Calculated properties

crystal & space group & case & functional & volume per atom [Å³/atom] & experimental value \\
\hline
tetragonal In3B2P5 & P4/mmm & - & DFT (PBEsol) & 16.6 & - \\
trigonal Zr3S2Se2Te2 & P-3m1 & -2% biaxial strain in the (0001) plane & BEEF-vdW & 27.4 & - \\
rhombohedral TaNb3Mo3Al & R3 & -1.5% biaxial strain in the (11-20) plane & MACE-MPA-0 (machine-learned potential) & 16.8 & - \\
monoclinic C8H4N2S2 & P2_1/c & - & rVV10 & 11.5 & volume 11.69 Å³/atom (153 K, diffraction) \\
L12 ZrPt3 & - & - & SevenNet-l3i5 (machine-learned potential) & 16.7 & volume 15.88 Å³/atom (diffraction) \\
monoclinic HfZr2VN4 & C2 & spins alternating (110) planes & r2SCAN meta-GGA & 11.4 & - \\
rhombohedral Ti4Te3SeH4I4 & R3m & - & rVV10 & 20.9 & - \\
monoclinic NbV7B8 & C2 & +2% biaxial strain in the (001) plane & PET-MAD-S 1.6 (machine-learned potential) & 9.6 & - \\
rutile niobium dioxide & - & - & PET-OMat-S (machine-learned potential) & 12.3 & NbO2 (I41/a): volume 11.59 Å³/atom (diffraction) \\
tetragonal LaCoSn6 & P4/mmm & at 1.5 GPa & DFT (PBEsol) & 25.0 & - \\
tetragonal RhPdNi2Ga2 & P4mm & - & PET-OMat-S (machine-learned potential) & 13.6 & - \\
monoclinic ScNaV2O7 & C2 & - & r2SCAN meta-GGA & 13.6 & - \\
MoO3 & Cc & - & r2SCAN meta-GGA & 13.7 & MoO3 (Pnma): volume 12.68 Å³/atom (diffraction) \\
Ge3Si4C5 & P3m1 & - & MACE-MPA-0 (machine-learned potential) & 12.6 & - \\
orthorhombic Pt10CdIn & Cmmm & +1.6% biaxial strain in the (001) plane & DFT (PBEsol) & 15.7 & - \\
rhombohedral ordered Cd0.25Hg0.75S & R3m & +0.8% uniaxial strain along [1-100] & r2SCAN meta-GGA & 26.0 & - \\
tetragonal CH4N2O & P-42_1m & at 3 GPa & r2SCAN+D3(BJ) & 7.8 & CH4N2O (P-421m) at ambient pressure: volume 9.11 Å³/atom (293 K, diffraction) \\
Ca6Cd2N & Fm-3m & +0.5% biaxial strain in the (111) plane & MACE-MPA-0 (machine-learned potential) & 29.1 & - \\
cubic TaPtSi & F-43m & - & r2SCAN meta-GGA & 17.8 & - \\
face-centered cubic palladium & - & - & PET-MAD-S 1.6 (machine-learned potential) & 14.9 & volume 14.75 Å³/atom (diffraction) \\
orthorhombic HfWTi2Si4 & Pmm2 & at 12 GPa & DFT (PBEsol) & 14.2 & - \\
monoclinic potassium cyanide & Cc & at 2 GPa & DFT-LDA & 18.5 & - \\
triclinic C14H8AuP6O2 & P-1 & at 3 GPa & r2SCAN+D3(BJ) & 11.2 & - \\
tetragonal RhCu & I4_1/amd & - & r2SCAN meta-GGA & 12.8 & - \\